Simulation summary

Q: What does HSE06 hybrid DFT give for the (100) facet of AuTlS₂ (gold thallium sulfide) (space group P4/mbm) (t_film = 3.7 Å)?
A: The CBM depth below vacuum is 4.4 eV.

Q: What does r²SCAN+D3(BJ) give for a neutral missing magnesium atom (next to 4 Ga and 8 Mg) in Mg-Ga-Sn compound Mg₆GaSn (space group P4/mmm) (periodic cell with 32 atoms)?
A: The DOS near E_F (about ±0.4 eV) is 0.359 states/eV per atom.

Q: What does PBEsol+U give for hexagonal YSi₂?
A: The DOS near E_F (about ±0.4 eV) is 0.523 states/eV per atom.

Q: What does DFT-LDA give for the (100) facet of BaAu₂BiSb (barium gold bismuth antimonide) (space group P4/nmm) (t_film = 7.4 Å)?
A: The surface formation energy is 0.8 J/m2.

Q: What does r2SCAN meta-GGA give for the (112̄0) facet of InMnGaF₆ (indium manganese gallium fluoride) (space group P312) (t_film = 10.9 Å)?
A: The magnetic moment per atom is 0.6 μ_B/atom.

Q: What does r2SCAN meta-GGA give for Na2AcBiSe4 (space group P2/m)?
A: The lattice parameter a is 7.453 angstrom, the lattice constant b is 4.362 angstrom and the c-axis lattice parameter is 7.523 angstrom.

Task: estimate the r2SCAN meta-GGA result for a silicon dopant on a tin site in stannite-type Cu₂CdSnSe₄ (dopant: Si, 12.5%).
Answer: lattice parameter a 5.836 angstrom, c-axis lattice parameter 11.40 angstrom, avg. dopant–NN distance (4 neighbors) 2.326 angstrom and relative variation of the volume per atom -1.119 %

Task: estimate the DFT (PBEsol) result for CuNbO₃ (copper niobium oxide) (space group P1̄).
Answer: minimum optical phonon frequency ω_min at the Γ point (imaginary modes negative) 78.65 cm-1

Task: estimate the r2SCAN meta-GGA result for a gallium dopant on an aluminum site in Y-Zn-Al compound YZn₂Al₂ (space group I4/mmm) (1 out of 10).
Answer: DOS near E_F (about ±0.4 eV) 0.255 states/eV per atom

Q: What does r²SCAN+D3(BJ)-ATM give for an oxygen dopant on a nitrogen site (site 2 of 3) in Ti₈Al₂C₃N₃ (space group P3m1) (dopant: O, 11.1%)?
A: The DOS near E_F (about ±0.4 eV) is 0.397 states/eV per atom.

Q: What does HSE06 hybrid DFT give for a neutral missing sulfur atom (site 2 of 2) in RbKSc₂S₄ (rubidium potassium scandium sulfide) (space group P6̄m2) (periodic cell with 32 atoms)?
A: The total spin moment per cell is 0.000 μB and the highest spin moment of any atom is 0.000 μB.

Task: estimate the r²SCAN-L result for a neutral missing silicon atom (next to 4 Hf, 1 Nb and 4 Si) in HfTiNbSi₆ (hafnium titanium niobium silicide) (space group Cm) (36-atom cell, μ_i = μ_i(pure element)) (remark: doubtful: it includes the strain energy of another functional's geometry).
Answer: E_form 1.7 eV

Task: estimate the GW (G₀W₀@r²SCAN) result for a sheet of RhTeBr (space group P3m1) (2 layers).
Answer: calculated lowest direct band-gap energy E_dir 1.861 eV

Q: What does r²SCAN+SOC give for a gallium dopant on a copper site in Cu-Al compound Cu₂Al₃ (space group P3̄m1) (1 out of 12)?
A: The DOS near E_F (about ±0.4 eV) is 0.264 states/eV per atom.

Q: What does optB88-vdW give for the (001) facet of ZrMoSi (zirconium molybdenum silicide) (space group Pnma) (t_film = 16.3 Å)?
A: The workfunction is 4.4 eV.

Task: estimate the r²SCAN+rVV10 result for the (100) facet of Ta-Co-Al compound TaCo₄Al₃ (space group I4/mmm) (t_film = 10.2 Å).
Answer: magnetic moment per atom 0.3 μ_B/atom

Task: estimate the DFT (PBEsol) result for the (100) facet of ZrTaCoSi₂ (zirconium tantalum cobalt silicide) (space group I4̄m2) (t_film = 5.7 Å).
Answer: workfunction 4.3 eV

Task: estimate the r²SCAN+SOC result for a neutral missing gold atom in Ca-Au-Zn compound CaAuZn₃ (space group C2/c) (periodic cell with 30 atoms).
Answer: DOS near E_F (about ±0.4 eV) 0.427 states/eV per atom

Q: What does DFT (PBEsol) give for perovskite KTaO₃?
A: The cell volume per atom is 13 A^3/atom.
Experiment gives KTaO3 (Pm-3m) a volume of 12.69 Å³/atom (298 K, diffraction).

Q: What does DFT (PBEsol) give for the Rh-Co-Al compound Rh₂CoAl (space group P3m1)?
A: The minimum optical phonon frequency ω_min at the Γ point (imaginary modes negative) is 109.4 cm-1.

Task: estimate the rev-vdW-DF2 result for a two-dimensional crystal of TaBSe (space group R3̄m) (1L) (remark: doubtful).
Answer: workfunction 4.8 eV

Q: What does HISS give for MgSnGe₂O₆(001) surface (space group C2/c) (t_film = 5.4 Å)?
A: The E_vac − E_VBM is 7.4 eV.

Q: What does HSE06+D3 give for a sheet of BiAs3S6 (space group P21/m) (1 layer)?
A: The E_vac − E_VBM is 5.7 eV.

Q: What does PET-MAD-S 1.6 (machine-learned potential) give for a neutral missing antimony atom in Ti₂TaSb (titanium tantalum antimonide) (space group P4₂/mmc) (32-atom cell, μ_i = μ_i(pure element))?
A: The E_form is 4.7 eV.